* InNO4 (P3221), -3% uniaxial strain along [11-20]: GGA-PBE V/N 10 Å^3/atom
* orthorhombic Pt4GeSi (Pmmn, orthorhombic): GGA-PBE V/N 16 Å^3/atom
* B11 TiCu, at 16 GPa: GGA-PBEsol volume change -8.678 %
* Li2NbBiO6 (R3), +2.4% biaxial strain in the (0001) plane: GGA-PBE lattice parameter along the a axis 5.534 Å, lattice constant c 14.51 Å, crystal density 5.332 g/cc, mean nearest-neighbor separation 2.051 Å, shortest center-to-vertex distance in the Li coordination polyhedron 2.181 Å, first-shell Li bond distance (max.) 2.367 Å
* monoclinic InGa5N6 (Cm, monoclinic), (001) in-plane biaxial strain of -1.5%, no out-of-plane cell relaxation: GGA-PBEsol strain energy per atom 8.271 meV per atom, mean in-plane stress (negative in compression) -6.671 GPa
* tetragonal In2GaScN4 (I-4, tetragonal): GGA-PBE computed energy gap 1.7 eV
* trigonal Hf5S8Se2 (P-3m1, trigonal): PBE0@PBE computed energy gap 1.9 eV [measured: HfS1.6Se0.4 (alloy, P-3m1): band gap 1.73 eV (300 K, optical absorption edge)]
* orthorhombic BaSrZr2O6 (Pmm2, orthorhombic): vdW-DF computed minimum direct band gap 3.643 eV